Within BEEF-vdW, PtGe3S4Se2Te2 (space group P1) is found to have a calculated minimum direct band gap of 0.200 eV.
hexagonal CuInLa$_2$Si$_2$ (space group P$\bar{6}$m2) was studied in vdW-DF-cx, where its atomic volume equals 23.1 Å^3/atom.
Within r2SCAN, rhombohedral TiLa$_2$CaO$_6$ (space group R3) (lattice parameters set to CaLa$_2$HfO$_6$ values) is found to have a wavenumber of the lowest-lying optical phonon at the Brillouin zone centre (negative if imaginary) of 99.79 1/cm, an ε$_∞$ (isotropic average) of 4.501, a directionally averaged long-wavelength refractive index of 2.122 and a birefringence Δn (n$_e$ − n$_o$) of -0.065.
Within r2SCAN, tetragonal ordered MgS$_{0.4}$Te$_{0.6}$ (space group I$\bar{4}$m2) (under +5.4% shear between [110] and [001]) is found to have a wavenumber of the lowest-lying optical phonon at the Brillouin zone centre (negative if imaginary) of 44.16 1/cm, an ε$_∞$ (isotropic average) of 4.664 and a directionally averaged long-wavelength refractive index of 2.160.
Within r2SCAN, tetragonal PbNa$_2$OTe (space group P4/mmm) (lattice parameters set to Na$_2$CdOTe values) (remark: doubtful) is found to have an optical constant k at λ = 193 nm of 1.693.
Within r2SCAN-L, orthorhombic MoC (space group Cmcm) (at p = 8 GPa) is found to have a density of electronic states g(E) within roughly 0.2 eV on either side of the Fermi level of 0.492 states/eV per atom and an avg. Fermi velocity v$_F$ of 5.758 10⁵ m/s.
tetragonal InPd$_5$ (space group P4/mmm) was studied in PBEsol, where its wavenumber of the lowest-lying optical phonon at the Brillouin zone centre (negative if imaginary) equals 89.45 1/cm.
Within PBEsol, Rb2NaRhI2Br4 (space group C2/m) is found to have an ε$_∞$ (isotropic average) of 3.911 and a directionally averaged long-wavelength refractive index of 1.978.
Within Stillinger-Weber (force field), Hg3Se2Te (space group Imm2) is found to have an arithmetic mean of the Voigt and Reuss shear moduli of 16.92 GPa, a polycrystalline Young's modulus (Hill) of 45.41 GPa, a Poisson's ratio (Hill) of 0.342, a longitudinal wave speed c$_L$ in a polycrystal of 2.931 km/s, a polycrystalline transverse sound velocity of 1.435 km/s and a Θ$_D$ (elastic) of 154.6 K.
Within r2SCAN, YMnIr2Al (space group I-4m2) (remark: not the ground state) is found to have a volumetric mass density of 10.26 g/cm3, a mean nearest-neighbour (NN) spacing of 2.643 angstrom, a lattice parameter along the a axis of 3.977 angstrom, a c lattice constant of 11.36 angstrom and an average distance from the Mn site to its 8 nearest neighbors of 2.672 angstrom.
tetragonal ZnCoRhTa (space group I$\bar{4}$m2) was studied in LDA, where its density of electronic states g(E) within roughly 0.2 eV on either side of the Fermi level equals 0.371 states/eV per atom and its avg. Fermi velocity v$_F$ equals 5.089 10⁵ m/s.
hexagonal CuNiSr$_2$Sb$_2$ (space group P$\bar{6}$m2) (+2.4% equibiaxial strain in (0001), other strain components zero) was studied in r2SCAN, where its density of electronic states g(E) within roughly 0.2 eV on either side of the Fermi level equals 0.648 states/eV per atom, its strain energy equals 15.28 meV per atom and its average in-plane normal stress (+ tensile, − compressive) equals 3.656 GPa.
Within HSE06, tetragonal Pt$_5$MgP (space group P4/mmm) is found to have a calculated E$_{gap}$ of 0.00 eV.
hexagonal PdNbGe (space group P$\bar{6}$m2) (lattice parameters set to HfPdGe values) was studied in SCAN, where its density of electronic states g(E) within roughly 0.2 eV on either side of the Fermi level equals 0.687 states/eV per atom and its avg. Fermi velocity v$_F$ equals 2.997 10⁵ m/s.
Within LDA, wurtzite GaP (space group P63mc) is found to have an atomic volume of 20.1 Å^3/atom. Experiment gives GaP (F-43m) a volume of 20.24 Å³/atom (diffraction).
Within TPSS, Ir (space group R-3m) is found to have a density of electronic states g(E) within roughly 0.2 eV on either side of the Fermi level of 1.083 states/eV per atom and an avg. Fermi velocity v$_F$ of 5.299 10⁵ m/s.
MgZr3C (space group Pm-3m) was studied in r2SCAN, where its density of electronic states g(E) within roughly 0.2 eV on either side of the Fermi level equals 0.480 states/eV per atom, its direction-averaged ω$_p$ equals 3.728 eV and its ρ × λ (directional average) equals 16.90 10⁻¹⁶ Ω m².
Within HLE17, SnSi3 (space group P-6m2) is found to have a density of electronic states g(E) within roughly 0.2 eV on either side of the Fermi level of 0.026 states/eV per atom.
Within r2SCAN+D3(BJ), tetragonal Bi$_2$Au$_2$O$_2$SSe (space group P4mm) is found to have a volumetric mass density of 10.94 g/cm3, a mean nearest-neighbour (NN) spacing of 2.538 angstrom, a lattice parameter along the a axis of 3.915 angstrom, a c lattice constant of 9.453 angstrom and an average distance from the Au site to its 8 nearest neighbors of 2.770 angstrom.
rhombohedral Ta$_4$Ti (space group R$\bar{3}$m) was studied in PBEsol, where its calculated E$_{gap}$ equals 0.00 eV.
Within r2SCAN, tetragonal ordered Ni$_2$Ge$_{0.5}$Si$_{0.5}$ (space group P4mm) is found to have an atomic volume of 11.7 Å^3/atom.
tetragonal CdRb$_2$GeS$_4$ (space group I$\bar{4}$) was studied in AM05, where its formation energy from the elements equals -0.87 eV atom⁻¹.
Within r2SCAN0, SrNbNO2 (space group I4cm) (-0.5% uniaxial strain along [110]) is found to have a calculated E$_{gap}$ of 3.84 eV. Measurements on unstrained SrNbNO2 (phase not stated) find a band gap of 1.8 eV.
orthorhombic Sb$_4$O$_4$TeS (space group Cmmm) was studied in r2SCAN+rVV10, where its density of electronic states g(E) within roughly 0.2 eV on either side of the Fermi level equals 0.066 states/eV per atom.